At the DFT-PBE level, Hg2CrO4 in I4/mmm shows a DOS near EF (about ±0.2 eV) of 0.332 states/eV per atom and a degree of spin polarisation around EF of 21.64 %.

At the DFT-PBEsol level, GaInZn3O6 in R3m, #160 (at p = 6 GPa) shows an electron effective mass of 0.19 m_e. Experiment gives GaInZn3O6 (R-3m) at ambient pressure an electron mass of 0.2 m_e (Seebeck coefficient against carrier density).

At the DFT-PBE level, MoCu in P-6m2 shows a DOS near EF (about ±0.2 eV) of 0.709 states/eV per atom and a Fermi-surface average of vF of 5.762 10⁵ m/s.

According to DFT-PBEsol, a sheet of TaPtS3Se (+2% biaxial strain in its plane) has a ⟨dNN⟩ of 2.424 Å, a height difference Δz between the highest and lowest atoms of 3.158 Å, a distance from tantalum to the closest atom in its first coordination shell of 2.331 Å and a longest Ta bond length in the first coordination shell of 3.049 Å.

At the DFT-PBEsol level, Pb2AgAu in Fm-3m, #225 (remark: without LO-TO splitting) shows a top zone-centre optical mode of 74 cm⁻¹.

At the DFT-r2SCAN level, In2PSb in R3m, #160 ([0001] axis strained by +1.5%, remaining dimensions unchanged) shows a ⟨dNN⟩ of 2.648 Å, a distance from phosphorus to the closest atom in its first coordination shell of 2.578 Å and a longest P bond length in the first coordination shell of 2.660 Å.

According to MACE-MPA-0 (machine-learned potential), Pt4S5Se3 in Cm, #8 has an incompressibility of 56 GPa.

According to MACE-MPA-0 (machine-learned potential), Ti2NbHf2C5 in R3m, #160 ((0001) biaxial strain, ε = +1.5%) has an atomic volume of 11.7 Å^3/atom.

At the PBE+D3 level, InGaTe2 in P-6m2 shows a formation energy of -0.35 eV per atom.

At the GW (G0W0 from PBE) level, ZrPbO3 in P4mm, #99 shows a calculated band gap of 2.85 eV.

At the DFT-PBEsol level, TaHf2GeO8 in Pmm2, #25 shows a lattice constant a of 3.512 Å, a b-axis length of 3.518 Å, a c lattice constant of 10.36 Å, a mass density of 9.578 g/cc and a ⟨dNN⟩ of 2.005 Å.

According to DFT-PBE, rock-salt CrN in Fm-3m (remark: not the ground state) has a lattice constant a of 4.151 Å, a mass density of 6.128 g/cc, a ⟨dNN⟩ of 2.076 Å, a distance from nitrogen to the closest atom in its first coordination shell of 2.076 Å and a longest N bond length in the first coordination shell of 2.076 Å. When it is measured, a = 4.148 Å (rock salt (B1), powder, varies with formation temperature, X-ray diffraction) and the density is 6.12 g/cm³ (fcc).

At the WC level, BiTe in R-3m shows a DOS near EF (about ±0.2 eV) of 0.670 states/eV per atom.

According to GLLB-SC, AlGaP2 in R3m, #160 has a directionally averaged hole effective mass (harmonic mean) of 0.345 m_e.

According to AM05, AlGaNP in Pmm2, #25 ((001) biaxial strain, ε = +1%) (remark: doubtful) has a DOS near EF (about ±0.2 eV) of 0.032 states/eV per atom.

At the DFT-r2SCAN level, CoSi in Pnma (remark: doubtful: it includes the strain energy of another functional's geometry) shows an energy difference ΔE with respect to the Pmmn phase of -99.84 meV/atom.

According to PBE0, CdCaF4 in Cmmm, #65 has a calculated minimum direct band gap of 7.445 eV.

According to DFT-PBEsol, SiGe in Cm, #8 (ε_[010] = +2.4%, uniaxial) (remark: doubtful: the gap is so narrow that the bands may be inverted) has an electron effective mass of 0.29 m_e.

According to PBE+D3(BJ), In2Ag2SeTe3 in Pm, #6 (Pm ordering, 58% unlike pairs) (remark: doubtful: it includes the strain energy of another functional's geometry) has a ΔE vs. C2 order of 30.69 meV/atom.

At the PBE+D3(BJ) level, a sheet of SnBiSbS4 (remark: doubtful) shows an ionization potential (IP) of 5.88 eV.

At the DFT-PBEsol level, Ni2Pt2SiGe3 in Pm, #6 shows a mass density of 10.94 g/cc, a ⟨dNN⟩ of 2.377 Å, a lattice constant a of 5.473 Å, a b-axis length of 3.521 Å, a c lattice constant of 5.939 Å and a conventional unit-cell parameter β of 90.26 degrees.

At the DFT-PBE level, Al2Zn3Pd3 in Pmm2, #25 (at p = 12 GPa) shows a lattice constant a of 4.168 Å, a b-axis length of 5.498 Å, a c lattice constant of 4.760 Å, a mass density of 8.668 g/cc, a ⟨dNN⟩ of 2.614 Å and a distance from palladium to the closest atom in its first coordination shell of 2.613 Å.

According to DFT-PBEsol, TiZnCdSe4 in I-4, #82 ((001) biaxial strain, ε = -1.5%) has a calculated band gap of 0.68 eV.

According to PBE+D3, B1 InN (relaxed from the rocksalt structure) (remark: doubtful: it includes the strain energy of another functional's geometry) has a relative energy vs. the sphalerite-type polymorph of 172.8 meV/atom.